ZrMo3S4Se2Te2 [P1] was studied in LDA, where its calculated band gap equals 0.00 eV. Ta2Ti3Zn [Cmmm] was studied in PBEsol, where its calculated band gap equals 0.00 eV. Within SCAN, SbSc2Se [P4/mmm] (on the lattice of In2SbSe) is found to have an average DOS within approximately ±0.2 eV of the Fermi level of 0.562 states/eV per atom and an average Fermi velocity of 4.648 10⁵ m/s. Mo3Ta4 [I4/mmm] was studied in PBEsol, where its average volume per atom equals 16.5 Å3/atom. AgF3Sn [P1] was studied in HSE06, where its calculated minimum vertical band gap equals 3.550 eV. In the lab, Si0.5Ge0.5 (diamond-type random alloy, Fd-3m) shows a highest zone-centre phonon of 490 cm⁻¹ (film, 300 K, Raman scattering). Within r2SCAN, SiGe [P-6m2] (remark: without LO-TO splitting) is found to have a maximum zone-center phonon frequency (no LO-TO splitting) of 468 cm^-1. Zn2Si [Fm-3m] (+2% biaxial strain in the (001) plane, other dimensions held) was studied in HSE06, where its calculated band gap equals 0.00 eV. Within rSCAN, Br4FeLi [Cmmm] (remark: doubtful: it includes the strain energy of another functional's geometry) is found to have a heat of formation of -1.10 eV/atom. Within PBEsol+DMFT, MgYNi4 [F-43m] is found to have a calculated band gap of 0.00 eV. TaSnSe2 [P-6m2] was studied in HISS, where its softest optical mode frequency at q = 0 (negative if unstable) equals 34.51 cm^-1. Within SevenNet-0 (machine-learned potential), BaGe2NiRu [I-4m2] (remark: doubtful: it relaxed to a cell whose proportions differ from the given one's by over 8%; without LO-TO splitting) is found to have a maximum zone-center phonon frequency (no LO-TO splitting) of 244 cm^-1. Within PBEsol, AgAsO4Zn [I-4] (-0.75% biaxial strain in the (001) plane) (remark: without LO-TO splitting) is found to have a maximum zone-center phonon frequency (no LO-TO splitting) of 792 cm^-1. Experiment gives unstrained CaO (Fm-3m) a band gap of 7.0 eV. Within r²SCAN+D3(BJ), rock-salt burnt lime (+0.8% uniaxial strain along [110]) is found to have a calculated band gap of 4.17 eV. Within r2SCAN, TiWVC3 [P3m1] (-0.5% biaxial strain in the (10-10) plane) is found to have a c-axis lattice parameter of 7.389 Å, a density ρ of 9.070 g/cc, a mean nearest-neighbour (NN) spacing of 2.122 Å, a shortest bond length from W to its first coordination sphere of 2.152 Å, a largest W–ligand distance in the first coordination shell of 2.163 Å and a lattice strain perpendicular to the (10-10) planes of 0.302 %. Within B3LYP, C7Si5Ti2 [R3m] (remark: without LO-TO splitting) is found to have a maximum zone-center phonon frequency (no LO-TO splitting) of 904 cm^-1. Within optB88-vdW, Ru2Ni2GeSi [P4mm] is found to have a calculated band gap of 0.00 eV. Within r2SCAN, W5Ag [Cmmm] is found to have an average DOS within approximately ±0.2 eV of the Fermi level of 0.786 states/eV per atom. ordered Cs0.5K0.5HI2 [I422] was studied in MS0, where its average volume per atom equals 40.3 Å3/atom. In the lab, CuFSeSr (P4/nmm) shows an optical gap of 2.8 eV (at an unstated temperature, by optical transmission, on a film). CuFSeSr [P4/nmm] (+2% uniaxial strain along [110]) was studied in HSE06, where its calculated minimum vertical band gap equals 2.389 eV, its strain energy Es equals 1.392 meV/atom and its uniaxial stress (tension positive) equals 1.197 GPa. Within PBEsol, AgIrSn4 [P4/mmm] is found to have an average DOS within approximately ±0.2 eV of the Fermi level of 0.396 states/eV per atom, a polarization-averaged intraband plasma energy of 5.320 eV, a free-carrier plasma energy in the ab plane of 4.991 eV, a bulk resistivity × MFP, directional mean of 14.34 10⁻¹⁶ Ω m², a resistivity–mean free path product in the basal plane of 16.78 10⁻¹⁶ Ω m² and a ρ0λ along c of 11.11 10⁻¹⁶ Ω m². Within rMS-RPBEl, δ-tungsten mononitride (+5.4% shear strain between [1-100] and [11-20]) is found to have an average DOS within approximately ±0.2 eV of the Fermi level of 0.517 states/eV per atom, an average Fermi velocity of 7.059 10⁵ m/s, a strain energy Es of 22.30 meV/atom and a shear component of the stress tensor of 12.50 GPa. CaMg3As2N6 [P1] was studied in r2SCAN, where its softest optical mode frequency at q = 0 (negative if unstable) equals 176.8 cm^-1, its ⟨ε∞⟩ equals 4.513 and its directionally averaged long-wavelength refractive index equals 2.124. Au4Ge2Zn [P4/mmm] was studied in PBEsol, where its average volume per atom equals 17.7 Å3/atom. Within HSE06, CuGaI4 [I-4] (at 0.5 GPa) is found to have a calculated band gap of 3.04 eV.